DFT results

With GGA-PBE, we obtain for SnGeSi₄O₁₂ (C222) a volume of 15.6 Å³ per atom.
Calculations on the GaAuTe₂(112̄0) surface (P3m1) (6.6 Å slab) with LDA yield a theoretical smallest direct gap of 0.406 eV.
With LDA, we obtain for the ordered Ga₀.₅Al₀.₅P(112̄0) surface (P3m1) (9.7 Å slab) an ionization energy of 5.76 eV.
With optB86b-vdW, we obtain for ZrN (P6₃/mmc) (remark: doubtful: it includes the strain energy of another functional's geometry) a formation energy of -1.92 eV per atom. When ZrN (Fm-3m) is measured, the formation enthalpy is -365.3 kJ/mol (298 K, NIST-JANAF thermochemical tables).
Calculations on the AlZnV₂(110) surface (P4/mmm) (3.7 Å slab) with GGA-PBE yield a theoretical band gap of 0.00 eV.
Calculations on the ScKO₂(112̄0) surface (R3̄m) (4.8 Å slab) with HSE06 yield a theoretical smallest direct gap of 3.286 eV.
Calculations on the ordered Sn₀.₂₅Si₀.₇₅(112̄0) surface (P3m1) (H-terminated 10.0 Å slab) with r²SCAN yield a distance between the film's outermost nuclei other than H of 8.377 Å and a shortest distance between two atoms other than H of 2.362 Å.
With rev-vdW-DF2, we obtain for the neutral V_{Ga} defect in Ga₂NiS₄ (C2/m) (28 atoms/cell) (remark: doubtful) a net spin moment of the cell of 0.998 μB and a largest spin moment on one atom of 0.984 μB.
Calculations on a sheet of GeCrTe3 (R-3) (2 layers) with r2SCAN+rVV10 yield a largest spin moment on one atom of 3.270 μB.
With revPBE+D3(BJ), we obtain for the ordered Ga₀.₄Al₀.₆As₀.₆Sb₀.₄(112̄0) surface (R3m) (8.3 Å slab) a theoretical smallest direct gap of 1.262 eV.
With GGA-PBE, we obtain for VTa₂C₃ (Immm) a density of 11.72 g/cm³, a mean distance to the nearest neighbour of 2.175 Å, a lattice constant a of 3.107 Å, a lattice constant b of 4.403 Å, a lattice constant c of 9.300 Å and a mean distance from Ta to its 6 nearest neighbours of 2.207 Å.
With PET-OMat-S (machine-learned potential), we obtain for the Ta₂Si(101) surface (I4/mcm) (3.9 Å slab) a surface energy of 2.40 J/m².
With Stillinger-Weber (force field), we obtain for ZnHgCdS₃ (Imm2) a bulk modulus of 72 GPa.
With GGA-PBEsol, we obtain for the NbVN₂(112̄0) surface (P3m1) (6.2 Å slab) (remark: doubtful: it includes the strain energy of another functional's geometry) a surface energy of 1.61 J/m².
With GGA-PBE, we obtain for Sb substituting for Sn in HfSnS2Se2 (C2) (1 in 5) a lattice constant a of 8.702 Å, a lattice constant b of 10.53 Å, a lattice constant c of 6.084 Å, a mean distance from the doped site to its 4 nearest neighbours of 2.570 Å and a change in volume per atom of 0.979 %.
With r²SCAN, we obtain for the K_{Sr} defect in orthorhombic CuSrO₂ (sublattice concentration 1/8) a density of states within about 0.4 eV of the Fermi level of 0.160 states/eV per atom.
With vdW-DF-cx, we obtain for the In_{Au} defect in 2H-Au (sublattice concentration 1/36) (remark: doubtful) a density of states within about 0.4 eV of the Fermi level of 0.299 states/eV per atom.
With rev-vdW-DF2, we obtain for ordered W₀.₅Mo₀.₅Se₀.₂₅Te₁.₇₅ (Pm) (remark: doubtful) a hole mass (harmonic mean over directions) of 1.759 m_e.
Calculations on WNbS₂Se₂ (P3m1) with GFN1-xTB (tight binding) yield a density of states within about 0.4 eV of the Fermi level of 0.524 states/eV per atom.
Calculations on a 2D slab of C (R3̄m) (N = 4 layers) with WC yield a theoretical band gap of 0.00 eV. In the lab, C (graphene) shows a band gap of 0.5 eV (monolayer, film, epitaxial layer periodically bonded to SiC substrate, grown at 1360 C; not free-standing graphene, angle-resolved photoemission).
With GGA-PBEsol, we obtain for the PtMn₃(0001) surface (P6₃/mmc) (5.9 Å slab) (remark: doubtful) a density of states at the Fermi level of 1.577 states/eV per atom.
Calculations on a sheet of α-GeSe (Pnma) (3 layers) with rev-vdW-DF2 yield a cleavage energy of 0.50 J/m².
With PBE+D3(BJ), we obtain for a 2D slab of WSeTe (P3̄m1) (N = 3 layers) (remark: doubtful) an ionization energy of 4.05 eV.
Calculations on the neutral In_{As} defect (site 3 of 4) in GaIn₂SbAs₂ (P3m1) (48 atoms per supercell, pure elements as reference) with PET-OMat-S (machine-learned potential) yield a formation energy of 1.23 eV.